First-principles data

As measured, CsPbF3 (Pm-3m) has a volume of 22.12 Å³/atom (diffraction). cubic perovskite CsPbF3 was studied in r2SCAN meta-GGA, where its volume per atom equals 22.6 Å3/atom. Mn3Zn2C (No. 213) was studied in DFT (PBE), where its volume per atom equals 11.1 Å3/atom. NaAgB2H8 (No. 156) was studied in DFT (PBEsol), where its volume per atom equals 11.0 Å3/atom. Within DFT (PBE), Fe2CoNi (P4/mmm) (-1.5% biaxial strain in the (001) plane) is found to have a magnetization M of 1.99 Bohr magnetons per atom. Within MEAM (force field), Mn3Fe9Co4 (No. 47) (remark: without LO-TO splitting) is found to have a highest-frequency Γ mode without LO–TO splitting of 297 1/cm. CuAu-ordered In0.5Ga0.5Sb (No. 115) was studied in DFT (PBE), where its volume per atom equals 33.0 Å3/atom. Within DFT (PBE), CdHfO2Se (No. 123) (remark: doubtful: it includes the strain energy of another functional's geometry) is found to have a formation energy per atom of -1.84 eV per atom. MgMnSe2 (No. 8) (constrained to the MgMnS2 lattice) was studied in DFT (PBE), where its average nearest-neighbor distance ⟨d_NN⟩ equals 2.597 Å and its Se-site bond length averaged over the 6 nearest neighbours equals 2.624 Å.